Simulation summary

half-Heusler titanium nickel stannide was studied in HSE06, where its theoretical band gap Eg equals 0.6 eV.
Within HSE06, 2H-YCuO2 in P63/mmc, #194 is found to have a theoretical band gap Eg of 4.0 eV. When YCuO2 (phase not stated) is measured, the optical gap is 3.5 eV.
Within r2SCAN, Cu6AlGe in Pmm2, #25 is found to have a theoretical band gap Eg of 0.0 eV.
Y4Ti3SnO14 in R-3m, #166 was studied in TASK, where its theoretical band gap Eg equals 3.9 eV.
Within an optimally tuned hybrid with spin-orbit coupling, CdAlSbTe in R3m, #160 is found to have a theoretical band gap Eg of 1.7 eV.
Within HSE06, CsTlO2 in P63/mmc is found to have a theoretical band gap Eg of 2.1 eV.
MgCd2Se3 in Imm2 was studied in HSE06, where its theoretical band gap Eg equals 2.2 eV.
Within r2SCAN+rVV10, Ca4Zr3TiO12 in I4mm, #107 is found to have a theoretical band gap Eg of 3.6 eV.
Within HSE06, Bi(N3)3 in P-1 is found to have a theoretical band gap Eg of 3.0 eV.
Within r2SCANh, Ag2Hf(PO4)2 in P-1, #2 (no spin) is found to have a theoretical band gap Eg of 3.3 eV.
Within HSE06, Ba3CaRu2O9 in P63/mmc, #194 is found to have a theoretical band gap Eg of 2.7 eV.
BiGa7Se20 in Cm, #8 was studied in G0W0 with spin-orbit coupling, where its theoretical band gap Eg equals 1.8 eV.
CdBeSe2 in Pna21, #33 was studied in G0W0 with spin-orbit coupling, where its theoretical band gap Eg equals 3.2 eV.
Cu16CoGa15Se24S8 in P1, #1 was studied in HSE06, where its theoretical band gap Eg equals 0.0 eV.
HfSiO4 (hafnium(IV) silicate) in F-43m, #216 was studied in HSE06, where its theoretical band gap Eg equals 6.3 eV. As measured, HfSiO4 (amorphous) has a band gap of 6.0 eV.
Within HSE06, BaAs3 in C2/m, #12 is found to have a theoretical band gap Eg of 0.8 eV.
KLaSiO4 in Pnma, #62 was studied in r2SCAN, where its theoretical band gap Eg equals 4.3 eV.
Within HSE06, Mg7WO8(O2)4 in P1, #1 is found to have a theoretical band gap Eg of 3.0 eV.
Pd2Au3 in Cmcm, #63 was studied in r2SCAN, where its theoretical band gap Eg equals 0.0 eV.
Within HSE06, Mg4TeSe2S in Pmn21, #31 is found to have a theoretical band gap Eg of 3.6 eV.
SeOF2 (seleninyl difluoride) in P21, #4 was studied in DD-r2SCANH with spin-orbit coupling, where its theoretical band gap Eg equals 7.6 eV.
Within HSE06, ZnIn2GeN4 in Pc, #7 is found to have a theoretical band gap Eg of 1.6 eV.
BaAl2Te2Se2 in Cccm, #66 was studied in HSE06, where its theoretical band gap Eg equals 2.9 eV.
Pd3GeP16F48 in R3m was studied in HSE06, where its theoretical band gap Eg equals 1.9 eV.
AgSbSe in Pnma, #62 was studied in r2SCANh, where its theoretical band gap Eg equals 0.7 eV.
Within HSE06, CuRhSnS4 in P4122 is found to have a theoretical band gap Eg of 2.0 eV.
Within r2SCAN, Ti2Sn3 in Cmce, #64 is found to have a theoretical band gap Eg of 0.0 eV.
Within HSEsol, rock-salt PbTe in Fm-3m (no spin) is found to have a theoretical band gap Eg of 1.0 eV. In the lab, PbTe (rock salt, Fm-3m) shows a band gap of 0.32 eV (300 K, earlier experiment).
defect chalcopyrite HgGa2Te4 in I-4 was studied in G0W0 with spin-orbit coupling, where its theoretical band gap Eg equals 1.4 eV.
SrV3O9 in C2221, #20 was studied in HSE06, where its theoretical band gap Eg equals 1.6 eV.
Ca4N2HI in R-3m, #166 was studied in HSE06, where its theoretical band gap Eg equals 3.0 eV.
Within r2SCAN, double perovskite Ba2LuSbO6 is found to have a theoretical band gap Eg of 4.4 eV.